tantalum vanadium oxide (TaVO$_{5}$) (P2/m) | r2SCAN | E$_{form}$ -2.69 eV per atom
HgGeSe$_{2}$ (Pmn2$_{1}$), +1.2% biaxial strain parallel to (001) | PBEsol | strain energy 1.200 meV atom⁻¹ | average in-plane stress (σ$_{xx}$ + σ$_{yy}$)/2 (tensile > 0) 0.709 GPa
In2Ga2SeSTe2, sheet | PBE (remark: doubtful) | conduction band minimum below the vacuum level 3.87 eV
hafnium zirconium niobium oxide (Hf$_{2}$ZrNbO$_{8}$) (P$\bar{4}$m2), under uniaxial strain of -1.5% in the [110] direction | r2SCAN | average volume per atom 10.9 Å³/atom
intermetallic MgMnBi (F$\bar{4}$3m) | r2SCAN | net magnetic moment μ 1.39 μ_B/atom
LaPd2Ge2 (I4/mmm) | PBEsol | mean density of states in a window of roughly ±0.2 eV centred on E$_{F}$ 0.567 states/eV per atom
LiGe$_{2}$N$_{3}$ (Cmc2$_{1}$) | HSEsol | computed smallest direct gap 4.304 eV; vs expt.: band gap = 4.16 eV
Cu4Cd4AsP3 (P-43m), on the lattice of Cu4Zn4AsP3 | PBEsol | mean density of states in a window of roughly ±0.4 eV centred on E$_{F}$ 0.065 states/eV per atom
Au$_{4}$GeSiSb$_{4}$ (Amm2) | MACE-MPA-0 (machine-learned potential) | modulus of rigidity (Hill average) 8.97 GPa | Young's modulus (Voigt–Reuss–Hill average) 25.37 GPa
K2CO3 (P63/mmc) | PBE (remark: doubtful) | hole effective mass m$_{h}$* harmonically averaged over directions 3.256 mₑ
intermetallic VPtNi (Imm2) | PBEsol | mean density of states in a window of roughly ±0.2 eV centred on E$_{F}$ 0.790 states/eV per atom | Fermi velocity averaged over the Fermi surface 3.626 10⁵ m/s
intermetallic Au$_{3}$Zn (Pm$\bar{3}$m) | optB88-vdW | E$_{form}$ -0.13 eV per atom
ZrTiTa2Si2 (Amm2) | r2SCAN | E$_{form}$ -0.23 eV per atom
shandite-type Ni$_{3}$Pb$_{2}$Se$_{2}$, -0.75% biaxial strain parallel to (10$\bar{1}$0) | PBE | computed band gap E$_{g}$ 0.00 eV
intermetallic TiCrCo$_{4}$ (F$\bar{4}$3m), -1.5% biaxial strain parallel to (001) | PW91 | net magnetic moment μ 1.26 μ_B/atom
Zn4SSe2Te (P3m1) | PBEsol+D3(BJ) | E$_{form}$ -0.56 eV per atom
SnPbSi$_{2}$Ge$_{4}$ (I$\bar{4}$) | r2SCAN | E$_{form}$ 0.10 eV per atom
ZrTa2Nb3N6 (Cm), -1.5% uniaxial strain along [001] | PBEsol | maximum distance from Nb to its first-shell neighbors 2.238 Å | mean lateral strain ε$_{lat}$ 0.390 %
clinopyroxene-type LiVO$_{3}$, +3% [001] uniaxial strain, lateral dimensions fixed | PBEsol | strain energy 3.194 meV atom⁻¹ | σ (uniaxial, tension positive) 3.274 GPa
ordered W$_{0.5}$Mo$_{0.5}$Te$_{2}$ (P$\bar{6}$m2) | rev-vdW-DF2 | bulk modulus B 40 GPa
TaW4Mo3 (Cmmm), -1% uniaxial strain along [010] | r2SCAN | maximum distance from Mo to its first-shell neighbors 2.804 Å | mean lateral strain ε$_{lat}$ 0.302 %
sodium protactinium fluoride (Na$_{3}$PaF$_{8}$) (I4/mmm), under uniaxial strain of +1.2% in the [001] direction | r2SCANh | computed band gap E$_{g}$ 6.05 eV
ordered Hf$_{0.5}$Ti$_{0.5}$N (C2/m) | PBEsol | average volume per atom 10.4 Å³/atom
iron cobalt nickel boride (FeCoNi$_{2}$B$_{4}$) (Pm) | PBEsol | computed band gap E$_{g}$ 0.00 eV
WMoO6 (Amm2), +3% uniaxial strain along [010] | PBE | average volume per atom 14.7 Å³/atom
ordered Sc$_{0.8}$Al$_{0.2}$N (C2/m), -1% biaxial strain parallel to (010) | PBE | maximum distance from Sc to its first-shell neighbors 2.282 Å | ε$_{⊥}$ (normal to the (010) plane) 0.475 %
cubic double perovskite MoFeBa2O6 | PBE | mean density of states in a window of roughly ±0.2 eV centred on E$_{F}$ 0.204 states/eV per atom | electron spin polarization in an energy window around E$_{F}$ -100 % | largest local magnetic moment (spin contribution) 3.676 μ_B; vs expt.: ordered moment = 4.1 μB (for Fe, 10 K, neutron powder diffraction)
ScSbSeTe2 (R3m), -2% biaxial strain in the (0001) plane | LDA (remark: doubtful) | mean density of states in a window of roughly ±0.2 eV centred on E$_{F}$ 0.032 states/eV per atom
Zn2SSe (P3m1) | Stillinger-Weber (force field) | average volume per atom 21.4 Å³/atom
rock salt PbSe | LDA | computed band gap E$_{g}$ 0.26 eV; vs expt.: band gap = 0.27 eV (halite)
PbSiCSn (R3m) | rev-vdW-DF2 | average volume per atom 21.0 Å³/atom
cesium tin lead iodide (Cs$_{2}$SnPbI$_{6}$) (P4/m) | PBE+D3 (remark: doubtful: it includes the strain energy of another functional's geometry) | E$_{form}$ -1.45 eV per atom